Within HSE03, InGaN2 [Pna21] is found to have a calculated E_g^dir of 1.370 eV. In the lab, In0.5Ga0.5N (alloy, wurtzite, P63mc) shows a band gap of 1.75 eV (film, 295 K, optical absorption).
A 2D slab of CdGeBr6 was studied in DFT-PBE, where its calculated E_g^dir equals 1.612 eV.
HfSiO4 [R-3m] was studied in HSE06@PBE, where its calculated E_g^dir equals 6.359 eV.
Within PBE0@PBE, Sr2CaMoO6 [Fm-3m] (P = 3 GPa) is found to have a calculated E_g^dir of 4.649 eV. Experimentally, Sr2CaMoO6 (P21/c) at ambient pressure has a band gap of 2.7 eV (powder, diffuse reflectance).
Sb2Se3 [Pnma] (biaxially strained by -2% in the (100) plane) was studied in PBE0@PBE (remark: doubtful: the k-points may have missed a band edge, or a crossing of bands), where its calculated E_g^dir equals 1.979 eV. Experimentally, unstrained Sb2Se3 (orthorhombic, Pnma) has a smallest direct gap of 1.17 eV (298 K).
B2AlAs3 [Imm2] was studied in LDA (VWN), where its calculated E_g^dir equals 0.664 eV.
In2GeSiO7 [Cm] (-1.6% biaxial strain in the (100) plane) was studied in HSE06@PBE, where its calculated E_g^dir equals 4.344 eV.
Within DFT (LDA), Sc2S2Se [I-4m2] is found to have a calculated E_g^dir of 0.373 eV.
Within HSE03, Pb4SSeTe2 [P2/m] ([100], [010] shear strain component = +3.6%) is found to have a calculated E_g^dir of 0.755 eV.
La2YNbO7 [Ama2] was studied in HSE06@PBE, where its calculated E_g^dir equals 4.920 eV.
Within HSE06@PBE, CsPbF3 [I4/mcm] is found to have a calculated E_g^dir of 4.204 eV.
Within DFT-PBE, WN2 [P63/mmc] (uniaxially strained by +2.4% along [0001]) is found to have a calculated E_g^dir of 1.618 eV.
Within HSE06@PBE, Li2SnWO6 [P4/m] is found to have a calculated E_g^dir of 4.237 eV.
SnGe3Te4 [Cm] (-0.5% biaxial strain in the (001) plane) was studied in DFT (LDA), where its calculated E_g^dir equals 0.603 eV.
w-BN was studied in DFT-PBEsol, where its calculated E_g^dir equals 8.162 eV. Measurements on BN (hexagonal (layered), P63/mmc) find a smallest direct gap of 6.42 eV (film, 300 K, photocurrent excitation spectroscopy).
Within DFT (LDA), ordered Hf0.25Zr0.75O2 [Cmmm] is found to have a calculated E_g^dir of 3.326 eV.
Within DFT-PBE, InGaPAs [R3m] (uniaxially strained by +1.5% along [11-20]) (remark: doubtful: the gap is so narrow that the bands may be crossed or inverted) is found to have a calculated E_g^dir of 0.110 eV.
Within GW (G₀W₀@PBEsol), LiC [Immm] (biaxially strained by -1.5% in the (100) plane) is found to have a calculated E_g^dir of 5.555 eV.
Within HSEsol, TiZr2SiO8 [Cmm2] is found to have a calculated E_g^dir of 3.669 eV.
stannite Cu2CdSiTe4 [I-42m] was studied in r2SCAN+D3(BJ), where its calculated E_g^dir equals 0.770 eV.
ordered Si0.5Sn0.25Ge0.25 [P31m] (biaxially strained by -1% in the (0001) plane) was studied in PBE0, where its calculated E_g^dir equals 1.696 eV.
LiBiZr2Se6 [Pmm2] (P = 1 GPa) was studied in GLLB-SC, where its calculated E_g^dir equals 1.643 eV.
A 2D slab of PdS2 was studied in HSE06@PBE, where its calculated E_g^dir equals 2.596 eV.
Within revPBE, KLaHf2O6 [P4/mmm] is found to have a calculated E_g^dir of 3.540 eV.